Q: What does the RPA on the volume (on r²SCAN's orbitals) give for V in #229?
A: The volume in the random-phase approximation is 13.77 Å3/atom.
In the lab, it shows a volume of 13.82 Å³/atom (diffraction).

Task: estimate the r²SCAN+U result for TiMnO3 in #62.
Answer: calculated smallest direct gap 2.10 eV

Q: What does r²SCAN+rVV10 give for Pb3Na2S4 in #15?
A: The cell volume per atom is 31.5 Å3/atom.

Task: estimate the DFT-r2SCAN result for SrTe2 in #140.
Answer: modulus of elasticity in shear 20.9 GPa and Young's modulus (Y) 52.2 GPa

Task: estimate the DFT-r2SCAN result for NiLuC2 in #8.
Answer: modulus of elasticity in shear 111 GPa and Young's modulus (Y) 274 GPa

Task: estimate the DFT-r2SCAN result for calcite-type FeBO3 in R-3c.
Answer: site magnetic moment (max.) 3.94 μB, μ0M 0.00 T and energy gain of the FM state over the most stable alternative spin configuration -165 meV per magnetic atom
Measurements on it find an ordered moment of 4.7 μB (for Fe, 77 K) and a saturation magnetisation of 0.0115 T (300 K).

Task: estimate the r²SCAN+rVV10 result for SnZnSrSe4 in #40.
Answer: cell volume per atom 28.0 Å3/atom

Task: estimate the the RPA on the bulk modulus (on r²SCAN's orbitals) result for SnZr2C MAX phase.
Answer: random phase approximation (RPA) bulk modulus B 143 GPa